DFT results

Within PBE, Cs2Pt2Ge (Immm) is found to have a mean atomic volume of 47.9 A^3/atom.
Cu2O, doped with 10^15 cm⁻³ N, grown at 650 °C with anion share 0 was studied in HSE06 defect energies with PBEsol corrections (remark: an upper limit), where its base-10 logarithm of the compensating charge per cubic centimeter equals 12.
rhombohedral Cs₂ZrB₆O₁₂ (R-3, rhombohedral) was studied in r2SCAN+rVV10, where its E_form equals -2.78 eV atom⁻¹.
Within r²SCAN, CuScO3 (P63/mmc) is found to have a mean atomic volume of 10.7 A^3/atom.
hexagonal CaPd₅ (P6/mmm, hexagonal) was studied in r²SCAN, where its mean atomic volume equals 17.9 A^3/atom. In the lab, CaPd5 (P6/mmm) shows a volume of 16.15 Å³/atom (diffraction).
Within r²SCAN, ZnZrTa2O8 (P2) is found to have a total magnetic moment per atom of 0.00 μB/atom.
Within r2SCAN+rVV10, trigonal BeGaPTe (P3m1, trigonal) is found to have a total magnetic moment per atom of 0.00 μB/atom.
Within r2SCAN+D4, the (010) surface of AlOI (Pca21) is found to have a VBM depth below vacuum of 5.66 eV.